dielectric-dependent hybrid r2SCAN gives SnBaO$_3$ (Pm$\bar{3}$m) a calculated fundamental gap including SOC of 3.66 eV. As measured, SnBaO3 (Pm-3m) has a band gap of 2.99 eV (cubic perovskite, single crystal, 300 K, optical absorption).
HSE predicts that Ga$_2$O$_3$ (R$\bar{3}$c) has a calculated fundamental gap including SOC of 4.66 eV. In the lab, it shows a band gap of 5.1 eV (α, corundum).
dielectric-dependent hybrid r2SCAN predicts that ZnS (F$\bar{4}$3m) has a calculated fundamental gap including SOC of 3.99 eV. Experimentally, it has a band gap of 3.7 eV (sphalerite, 0 K).
HSE predicts that CdHgTe$_2$ (P$\bar{4}$m2) has a calculated fundamental gap including SOC of 0.46 eV.